DFT results

| formula | symmetry | case | theory | theoretical min. direct gap [eV] | observed |
|---|---|---|---|---|---|
| 6R-lead iodide | R-3m, No. 166 | - | rev-vdW-DF2 | 2.138 | PbI2 (P-3m1): band gap 2.3 eV |
| Cd<sub>2</sub>Hg<sub>3</sub>Se<sub>2</sub>Te<sub>3</sub>(010) surface | Cm, No. 8 | d<sub>slab</sub> = 9.2 Å | HSEsol | 1.528 | - |
| AlGa<sub>2</sub>B<sub>3</sub>N<sub>6</sub> | Cm, No. 8 | - | HSE03 | 4.844 | - |
| GeS<sub>2</sub> (germanium disulfide) | P3<sub>2</sub>21, No. 154 | - | DFT-HSE06 | 2.816 | - |
| 2H-germanium carbide(10-10) surface | - | H-terminated 11.3 Å slab | DFT-PBE | 2.583 | - |
| 2H-WS2 | P63/mmc | - | PBE0@PBE | 2.954 | smallest direct gap 1.97 eV (spectroscopic ellipsometry) |
| Na4H3F | P4/mmm | - | HSE06@PBE | 5.879 | - |
| BaLa2HfO6 | - | (001) film, about 9 Å thick (on the ordered crystal's own axes), with Y for the outermost La | DFT-PBEsol | 3.443 | - |
| PbCdSSe | R3m, No. 160 | - | HSE06@PBE | 1.385 | - |
| theta-alumina(100) surface | C2/m, No. 12 | d<sub>slab</sub> = 17.4 Å | RPBE | 4.476 | bulk Al2O3 (R-3c): band gap 9.0 eV |
| CuPt-ordered Ga2PAs | R3m | (11-20) surface, 4.0 Å film | PBE0@PBE | 3.306 | GaP0.5As0.5 (alloy, F-43m): smallest direct gap 2.04 eV (polycrystal, 1e+17 carriers per cm³, 300 K, electroreflectance) |
| PbSnSSe(11-20) surface | R3m, No. 160 | d<sub>slab</sub> = 4.2 Å | DFT-HSE06 | 2.040 | - |